First-principles data

compound  space group  system  experiment  functional  remark  result
P-AuBr  -  -1.5% uniaxial strain along [100]  -  PBE0@PBE  -  calculated band gap 3.1 eV
Zn₂AsBr  P3m1, trigonal  -  -  MACE-MPA-0 (machine-learned potential)  without LO-TO splitting  highest zone-center phonon frequency 233 cm-1
Pb2TiHfO6  P4/mmm  at 2 GPa  -  DFT (PBEsol)  -  calculated smallest direct gap 1.617 eV
PdMn  Pm-3m, cubic  -  volume = 15.63 Å³/atom (diffraction)  DFT-LDA  -  volume 14 Å³/atom
MoMgBa₂O₆  Fm-3m, cubic  -  band gap = 2.7 eV (powder, diffuse reflectance)  WC  -  calculated band gap 2.1 eV
SnBaN₃  Imma, orthorhombic  on the lattice of BaSnO3  -  DFT (PBE)  -  mean distance to the nearest neighbour 2.262 Å; mean distance from the N site to its 2 nearest neighbours 2.089 Å
Ga4AlNP4  R3m  -  -  PET-OMat-S (machine-learned potential)  -  shear modulus (Hill average) 46.82 GPa; Young's modulus (Hill average) 118.6 GPa; elastic constant C11 146.2 GPa; elastic constant C12 60.28 GPa; elastic constant C13 39.70 GPa; elastic constant C33 190.1 GPa
WSnO₅  Pmm2, orthorhombic  -  -  DFT (PBEsol)  -  volume 13 Å³/atom
PbCsCl₃  R3m, rhombohedral  +0.5% biaxial strain in the (0001) plane  unstrained PbCsCl3 (cubic perovskite, Pm-3m): density = 4.168 g/cm³ (323 K, X-ray density)  DFT (PBEsol)  -  lattice constant a 7.977 Å; lattice constant c 9.654 Å; density 4.180 g/cm³; mean distance to the nearest neighbour 3.025 Å; shortest distance from Cs to its first shell of neighbours 3.887 Å; longest distance from Cs to its first shell of neighbours 4.028 Å
hexagonal graphite (C)  -  +3% biaxial strain in the (0001) plane, other dimensions held  -  rVV10  doubtful  lowest optical phonon at the zone centre (negative if imaginary) -47.31 cm⁻¹
Fe₂LaSrO₆  R32, rhombohedral  -  -  revTPSS  -  density of states within about 0.2 eV of the Fermi level 0.336 states/eV per atom; spin polarisation near the Fermi level -49.36 %; largest spin moment on one atom 2.782 μB
GaScGeSiO₇  P1, triclinic  -  -  r2SCAN meta-GGA  -  lowest optical phonon at the zone centre (negative if imaginary) 124.3 cm⁻¹; mean electronic relative permittivity 3.445; long-wavelength refractive index (mean over directions) 1.856
VB  Fm-3m, cubic  -2.25% uniaxial strain along [110], other dimensions held  -  PET-OMat-S (machine-learned potential)  -  energy relative to the unstrained cell 6.409 meV/atom; uniaxial stress, positive in tension -9.654 GPa
LiCs₂SbI₆  Fm-3m, cubic  +1.5% biaxial strain in the (001) plane, other dimensions held  -  PBE+D4  -  mean electron effective mass 0.33 m_e
B2 AuMg  -  -  -  DFT (PBE)  -  density of states within about 0.2 eV of the Fermi level 0.273 states/eV per atom; mean Fermi velocity 13.04 10⁵ m/s
GaInAsSb  P3m1  +1.5% biaxial strain in the (0001) plane, other dimensions held  -  DFT (PBE)  -  mean distance to the nearest neighbour 2.655 Å; shortest distance from Sb to its first shell of neighbours 2.694 Å; longest distance from Sb to its first shell of neighbours 2.887 Å
Al₃NO₃  R-3m, rhombohedral  -  -  DFT-LDA  -  volume 9 Å³/atom
CaZn3O4  Amm2  -  -  r2SCAN meta-GGA  -  mean electron effective mass 0.26 m_e
Al₃Ga₂As₅  I-4m2, tetragonal  -  -  revPBE+D3(BJ)  -  hole mass (harmonic mean over directions) 0.193 m_e
Al₂Ga₂InSb₅  Imm2, orthorhombic  -  -  DFT (PBEsol)  -  lattice constant a 4.397 Å; lattice constant b 4.401 Å; lattice constant c 31.04 Å; density 5.070 g/cm³; mean distance to the nearest neighbour 2.678 Å; shortest distance from Al to its first shell of neighbours 2.668 Å
B1 MgSe  -  +2.4% biaxial strain in the (111) plane  unstrained MgSe (zinc blende, F-43m): band gap = 4.05 eV (300 K)  GW (G₀W₀@PBE)  -  calculated smallest direct gap 3.408 eV
Ga₄N₂PAs  P3m1, trigonal  +2.25% uniaxial strain along [0001]  -  MACE-MPA-0 (machine-learned potential)  -  energy relative to the unstrained cell 3.255 meV/atom; uniaxial stress, positive in tension 2.749 GPa
Al3B3N5P  Amm2  -  -  PBE+D3(BJ)  -  density of states within about 0.4 eV of the Fermi level 0.104 states/eV per atom
TiCaO₃  Amm2, orthorhombic  -  TiCaO3 (orthorhombic perovskite, Pnma): smallest direct gap = 3.5 eV (Gamma-Gamma, approximate)  DFT (PBE)  -  calculated smallest direct gap 2.971 eV
RuNi3Si4  Pm  -  -  r2SCAN meta-GGA  -  mean distance from the Ru site to its 10 nearest neighbours 2.559 Å
CdMgTe₂  P-4m2, tetragonal  -  -  DFT (PBE)  without LO-TO splitting  highest zone-center phonon frequency 246 cm-1
SnGeSi5C5  Cm  +2% biaxial strain in the (001) plane  -  PET-MAD-S 1.6 (machine-learned potential)  -  volume 18 Å³/atom
In₃BiO₆  R3, rhombohedral  +2% biaxial strain in the (11-20) plane  -  MACE-MPA-0 (machine-learned potential)  -  volume 14 Å³/atom
AlInSb₂  R3m, rhombohedral  -  -  PET-MAD-S 1.6 (machine-learned potential)  -  volume 32 Å³/atom
GaIn₂Sc₂N₅  R3m, rhombohedral  +3% uniaxial strain along [0001]  -  HSE06 hybrid DFT  -  calculated band gap 1.9 eV
Chevrel-phase Mo₆BaS₈  -  -1.5% biaxial strain in the (0001) plane  unstrained Mo6BaS8 (R-3): volume = 19.54 Å³/atom (177 K, diffraction)  DFT (PBEsol)  -  volume 18 Å³/atom
Ni₃PtGeSi₃  Pm, monoclinic  -  -  DFT (PBEsol)  -  formation energy -0.6 eV/atom